Computed values

Q: What does HSE06 give for delafossite AgInO2 (R-3m)?
A: The calculated direct gap E_g,dir is 2.370 eV.
Measurements on it find a smallest direct gap of 3.0 eV (3-layer polytype, powder, diffuse reflectance).

Task: estimate the HSE06 result for the Ge₂STe (0 1 0) surface (Cm) (10.0 Å film).
Answer: calculated direct gap E_g,dir 0.998 eV